Calculated properties

Formula  Symmetry  Case  experimental value  Functional  Remark  Result
In3Ga2AlP6  C2  -  -  AM05  -  hole eff. mass (directional harmonic avg.) 0.202 m_0
defect stannite zinc thiogallate  -  -  -  GGA-PBEsol  -  V/N 20.2 Å3/atom
In₂S₃ (indium sulfide)  R3̄m  -  In2S3 (beta, I41/amd): highest zone-centre phonon = 368 cm⁻¹ (300 K, Raman)  PET-OMat-S+D3(BJ) (machine-learned potential)  without LO-TO splitting  ω_max(Γ) 292 cm-1
B3P2As  Cm  -  -  MACE-MPA-0 (machine-learned potential)  -  E_f -0.27 eV/atom
TaNbO₅  Pm  (010) in-plane biaxial strain of +2%  -  DFT-LDA  -  conduction-band effective mass 0.73 m_0
YTlGe  Cmcm  -  -  GGA-PBE  -  V/N 24.4 Å3/atom
14H-silicon carbide  -  (0001) in-plane biaxial strain of -1.6%  unstrained SiC (phase not stated): electron mass = 0.6 m_e  GGA-PBEsol  -  conduction-band effective mass 0.48 m_0
Al3NPAs  P3m1  -2.4% biaxial strain in the (0001) plane  -  GGA-PBEsol  -  out-of-plane strain ε⊥ for the (0001) orientation 1.444 %
TaTe₂ (tantalum ditelluride)  -  2D sheet  -  GGA-PBE  -  lowest zone-centre optic mode frequency (negative when imaginary) 105.2 cm-1
InSe (indium monoselenide)  -  2D sheet, biaxially strained in plane by +1%  -  GGA-PBE  -  EA 4.66 eV
alpha-titanium  -  -  -  GGA-PBE  -  lowest zone-centre optic mode frequency (negative when imaginary) 127.1 cm-1
In2AlGaAs4  Pm  -  -  PET-OMat-S (machine-learned potential)  -  V/N 26.5 Å3/atom
Gd2Ir5NiC2  P4/mbm  -  -  PBE+U  -  V/N 14.3 Å3/atom
Sn₂PtS₃Se₃  Cm  (001) in-plane biaxial strain of +0.8%  -  r²SCAN+rVV10  -  V/N 23.3 Å3/atom
ordered Cd₀.₅Zn₀.₅O  R3m  (101̄0) in-plane biaxial strain of +1.5%  -  PET-MAD-S 1.6 (machine-learned potential)  -  V/N 14.0 Å3/atom
Ag₂In  Pmm2  (100) in-plane biaxial strain of +1.2%  -  GGA-PBE  -  V/N 20.5 Å3/atom
TiO₂ (titanium dioxide)  Pnma  -  TiO2 (P42/mnm): volume = 10.41 Å³/atom (diffraction)  GGA-PBEsol  -  V/N 16.5 Å3/atom
IrCuAl₆  P6̄m2  -  -  PET-MAD-S 1.6 (machine-learned potential)  without LO-TO splitting  ω_max(Γ) 411 cm-1
ordered Sn₀.₅Si₀.₅C  P6̄m2  in the unit cell of GeSiC₂  -  DFT-LDA  doubtful: the gap is so narrow that the bands may be crossed or inverted  computed Eg (direct) 1.065 eV
Zr₃Si₃N₈  R3  -  -  GGA-PBEsol  -  V/N 11.6 Å3/atom
Sn₂CGe  R3m  -  -  GGA-PBE  without LO-TO splitting  ω_max(Γ) 502 cm-1
InGaN2  P3m1  -  In0.5Ga0.5N (alloy, wurtzite, P63mc): band gap = 1.75 eV (film, 295 K, optical absorption)  r²SCAN  -  computed energy gap 0.55 eV
SiO2  P6522  +1.5% uniaxial strain along [0001]  unstrained SiO2 (phase not stated): band gap = 9.0 eV (indirect)  GGA-PBE  -  computed energy gap 5.59 eV
VSeTe  P6̄m2  -  -  GGA-PBE  -  D(E) averaged from about 0.2 eV below to about 0.2 eV above EF 0.541 states/eV per atom; spin polarization P close to the Fermi level -35.76 %; maximum local spin moment 1.149 Bohr magnetons
Zr₂CN  C2/m  (001) in-plane biaxial strain of +1.2%  -  PET-MAD-S 1.6 (machine-learned potential)  -  strain-induced change in total energy 5.546 meV/atom; mean in-plane stress σ∥ (positive = tensile) 5.714 GPa
KYAg₁₀  P6/mmm  +1.6% axial strain in the [11̄00] direction  -  GGA-PBEsol  -  unit-cell parameter a 5.585 angstrom; unit cell dimension c 9.130 angstrom; ρ 8.217 g/cc; ⟨dNN⟩ 2.838 angstrom; shortest bond length from K to its first coordination sphere 3.192 angstrom; distance from K to its farthest first-shell neighbor 3.622 angstrom
Mn₃Pd₃AsP₂  P6̄2m  -  -  GGA-PBE  -  ρ 7.650 g/cc; ⟨dNN⟩ 2.489 angstrom; unit-cell parameter a 6.480 angstrom; unit cell dimension c 3.707 angstrom; mean bond length between the Pd site and its 12 nearest neighbours 2.792 angstrom
ZrNbHf₂Si₄  Pmmm  -  -  GGA-PBEsol  -  D(E) averaged from about 0.2 eV below to about 0.2 eV above EF 0.499 states/eV per atom
ordered Ba₀.₅Sr₀.₅TiO₃  I4mm  -  -  GGA-PBEsol  doubtful  hole eff. mass (directional harmonic avg.) 1.149 m_0
TiTaAl₂  Amm2  +2% (010) biaxial strain, out-of-plane dimension fixed  -  GGA-PBEsol  -  D(E) averaged from about 0.4 eV below to about 0.4 eV above EF 0.679 states/eV per atom; strain-induced change in total energy 12.90 meV/atom; mean in-plane stress σ∥ (positive = tensile) 6.360 GPa
Ag₅PS₄Cl₂  Amm2  +1% axial strain in the [001] direction  -  GGA-PBEsol  -  distance from Ag to its farthest first-shell neighbor 2.597 angstrom; mean ε_trans -0.357 %
ordered W₀.₂₅Mo₀.₇₅  P2/m  -  -  EAM (force field)  -  incompressibility 289 GPa